Simulation summary

SiSn (space group Pmma, no. 51), (001) biaxial strain, ε = +1.5% by RPBE (remark: doubtful) -> density of states within about 0.2 eV of the Fermi level 0.056 states/eV per atom
Li₂CoMn₃O₈ (space group R3m, no. 160), (0001) biaxial strain, ε = +0.5% by BLYP+U -> largest spin moment on one atom 2.983 μB
copper indium selenide (space group P4̄m2, no. 115), [001] axis strained uniaxially by +3% by r2SCAN (remark: without LO-TO splitting) -> highest zone-center phonon 210 cm⁻¹; vs experimental value: unstrained CuInSe2 (I-42d): highest zone-centre phonon 212 cm⁻¹ (unpolarised far-infrared reflectivity)
titanium orthosilicate (space group F4̄3m, no. 216), (001) biaxial strain, ε = +1.5% by LAK -> energy relative to the unstrained cell 2.417 meV/atom, mean in-plane stress, positive in tension 1.349 GPa
ScAl5N6 (space group R3) by PBEsol -> shear modulus (Hill average) 94.94 GPa, Young's modulus (Hill average) 243.5 GPa, elastic constant C11 334.6 GPa, elastic constant C12 149.2 GPa, elastic constant C13 122.3 GPa
wurtzite zinc monosulfide (space group P6₃mc, no. 186), wurtzite starting geometry by optB88-vdW -> calculated smallest direct gap 2.416 eV; vs experimental value: band gap 3.91 eV (2H, 2 K, gap at Gamma)
h-boron nitride, (0001) biaxial strain, ε = -3% by PBE+rVV10L -> calculated smallest direct gap 3.968 eV; vs experimental value: BN (hexagonal (layered), P63/mmc): smallest direct gap 6.42 eV (film, 300 K, photocurrent excitation spectroscopy)
Heusler NiCo₂Ge (space group Fm3̄m, no. 225) by PBEsol -> density 9.477 g/cm³, mean distance to the nearest neighbour 2.420 Å, lattice constant a 5.590 Å, mean distance from the Ni site to its 8 nearest neighbours 2.420 Å
LaSc (space group P4/mmm, no. 123), (001) biaxial strain, ε = +2% by optB88-vdW -> density of states within about 0.2 eV of the Fermi level 1.217 states/eV per atom, mean Fermi velocity 3.813 10⁵ m/s, energy relative to the unstrained cell 1.948 meV/atom, mean in-plane stress, positive in tension 0.473 GPa
iron dibromide, isolated sheet, both in-plane lattice constants changed by +2% by LDA -> work function 5.1 eV
Pb₂TiSnO₆ (space group Pmm2, no. 25) by SevenNet-l3i5 (machine-learned potential) -> volume 14 Å³ per atom
La2RuAlO6 (space group P4/mmm) by SevenNet-0 (machine-learned potential) -> elastic constant C44 40.99 GPa
BVO4 (space group I-4) by r2SCAN -> calculated band gap 3.3 eV
TiSiC₂ (space group R3m, no. 160) by r2SCAN -> hole mass (harmonic mean over directions) 1.371 m_e, shear modulus (Hill average) 77.23 GPa, Young's modulus (Hill average) 204.2 GPa, elastic constant C11 360.4 GPa, elastic constant C12 107.9 GPa
argentic oxide (space group P4₂/mmc, no. 131), +1.6% biaxial strain parallel to (001), zero out-of-plane strain by PET-OMAD-S (machine-learned potential) -> lowest optical phonon at the zone centre (negative if imaginary) 117.0 cm⁻¹
GeSiO₄ (space group P321, no. 150) by PBE -> lattice constant a 5.162 Å, lattice constant c 8.954 Å, density 2.647 g/cm³, mean distance to the nearest neighbour 1.674 Å